Compound	Symmetry	System	experiment	Theory	Remark	Result
lanthanum sulfide (La2S3)	Pnma, No. 62	-	La2S3 (γ, Th3P4-defect structure, I-43d): optical gap 2.8 eV	revPBE	-	computed direct band gap 1.15 eV
monazite-type lead chromate	-	-	volume 14.62 Å³/atom (diffraction)	BLYP	-	volume per atom 16.9 Å^3/atom
spinel CdCr2O4	Fd-3m	-	-	PBEsol+U, on the crystal relaxed again in that, with a U of 2.8 eV on Cr	the highest of several	LO phonon frequency at Γ 655 1/cm
CsInTe2	C2/c	on the r2SCAN+rVV10 structure	-	r2SCANh	-	computed direct band gap 2.45 eV
NaBa2Cu3S5	C2/m	-	volume 21.35 Å³/atom (293 K, diffraction)	LAK	-	volume per atom 22.1 Å^3/atom
double perovskite cesium sodium iron chloride	-	-	-	RPBE	-	heat of formation -1.48 eV/atom
γ'-molybdenum monocarbide	P63/mmc, No. 194	-	a = 2.932, c = 10.97 Å (γ', TiP type, probably stabilised by oxygen or other impurities)	B3LYP	-	unit cell dimension a 3.041 Å; cell parameter along the c axis 10.583 Å
zinc-blende HgSe	F-43m	-	zone-centre TO phonon 130 cm⁻¹ (zinc blende, 298 K, resonance Raman scattering)	PET-OMat, harmonic, on a structure that the potential relaxed and DFT didn't	-	transverse optical phonon frequency at the Γ point 115 1/cm
Hg3AsS4Cl	P63mc, No. 186	-	-	revPBE+D3	-	volume per atom 23.4 Å^3/atom
chalcopyrite cadmium germanium phosphide	I-42d, No. 122	-	volume 22.15 Å³/atom (diffraction)	DFT (PBEsol)	-	volume per atom 22.1 Å^3/atom
D8m pentamolybdenum trisilicide	-	-	volume 14.17 Å³/atom (diffraction)	vdW-DF3-opt2	-	volume per atom 14.3 Å^3/atom
CaZnOS	P63mc	-	-	BEEF-vdW	-	volume per atom 18.0 Å^3/atom
antifluorite potassium selenide	-	-	formation enthalpy -372.6 kJ/mol	revPBE+D3	-	heat of formation -1.13 eV/atom
HgCl2	Pnma	-	optical gap 4.45 eV (300 K, optical absorption edge)	revPBE	it relaxed far from the starting structure	computed energy band gap 3.56 eV
rocksalt calcium selenide	-	at the r2SCAN+rVV10 geometry	bulk modulus 51 GPa	RPA	-	B_0 53 GPa
Tl	P63/mmc	-	volume 28.04 Å³/atom (5 K, diffraction)	vdW-DF-cx	-	volume per atom 28.8 Å^3/atom